We ran r2SCAN meta-GGA on Rb2CoF4 (I4/mmm) (+2% uniaxial strain along [110], other dimensions held) and found that its magnetic moment is 0.4 μB/atom.
When LaZnSi2 (P2_1/m) is calculated with optB88-vdW, the density of states within about 0.2 eV of the Fermi energy is 0.361 states/eV per atom.
We ran r2SCAN meta-GGA on Cs2InBiI6 (R-3) and found that its hole effective mass (harmonic mean over directions) is 0.102 m₀.
We ran PET-MAD-S 1.6 (machine-learned potential) on Ti2TaMoC3 (P-1) and found that its volume is 12 Å3/atom.
We ran DFT (PBEsol) on ZnHg4STe4 (Imm2) and found that its heat of formation is -0.2 eV atom⁻¹.
When Ba2Sc3GaO8 (P3) (on the lattice of Ba2Al3GaO8) is calculated with HISS, the computed Eg (direct) is 5.938 eV.
When Mg4Zn3O7 (R-3m) (at 8 GPa) is calculated with HSEsol, the computed Eg (direct) is 4.444 eV.
When GaAl4BP6 (Cm) is calculated with MACE-MPA-0 (machine-learned potential), the Debye temperature ΘD from the average sound velocity is 482.7 K.
We ran r2SCAN meta-GGA on SrSc2S3O (Cmc2_1) (+1.5% biaxial strain in the (001) plane) and found that its volume is 20 Å3/atom.
When La2Mo2C3 (C2/m) (+1.5% biaxial strain in the (100) plane) is calculated with SevenNet-0 (machine-learned potential), the total energy per atom referenced to zero strain is 2.510 meV/atom and the avg. in-plane stress (+ = tension) is 1.511 GPa.
We ran HSE06 hybrid DFT on HgZnO2 (R-3m) and found that its average electron effective mass is 0.36 m₀.
We ran r2SCAN meta-GGA on BaSn2Te3 (P-3m1) and found that its computed Eg (direct) is 0.819 eV.
We ran evGW0@PBEsol on Ba2SiSe2S2 (P2_1/m) and found that its computed Eg (direct) is 3.901 eV.
When Be2GeSiAs4 (Ama2) is calculated with r2SCAN meta-GGA (remark: doubtful), the average electron effective mass is 0.19 m₀.
When BTe3O3F15 (P6_3/m) (+1.5% biaxial strain in the (0001) plane) is calculated with PET-OMAD-S+D3(BJ) (machine-learned potential), the total energy per atom referenced to zero strain is 0.624 meV/atom and the avg. in-plane stress (+ = tension) is 0.392 GPa.
When Mo3VS7Te (Pm) is calculated with DFT-LDA, the computed bandgap energy is 0.0 eV.
When Ga2SnSi3O11 (P1) is calculated with r2SCAN+D3(BJ), the heat of formation is -2.4 eV atom⁻¹.
When Cu2Cd3Sn (Cmmm) is calculated with HSE06 hybrid DFT, the computed bandgap energy is 0.0 eV.
When Fe5Si7 (I4mm) is calculated with MS-PBEl (remark: doubtful: it includes the strain energy of another functional's geometry), the heat of formation is -0.2 eV atom⁻¹.
When Sr3Ag2Zn2Sb4 (P-3m1) is calculated with HSE06 hybrid DFT, the density of states within about 0.4 eV of the Fermi energy is 0.037 states/eV per atom.
When Ca3GeO (Imma) (+0.75% uniaxial strain along [010]) is calculated with DFT (PBEsol), the volume is 20 Å3/atom. In the lab, unstrained Ca3GeO (Pm-3m) shows a volume of 21.14 Å³/atom (diffraction).
When NbPt3 (Pm-3m) (on the lattice of NbIr3) is calculated with TM, the density of states within about 0.2 eV of the Fermi energy is 1.270 states/eV per atom and the average vF is 2.685 10⁵ m/s.
We ran SevenNet-0 (machine-learned potential) on PdCuSbSeS (Cmc2_1) and found that its heat of formation is -0.3 eV atom⁻¹.
We ran HSE06 hybrid DFT on Chevrel-phase NpMo6Se8 (+1.5% biaxial strain in the (0001) plane, other dimensions held) and found that its maximum site-projected spin moment is 3.387 μB.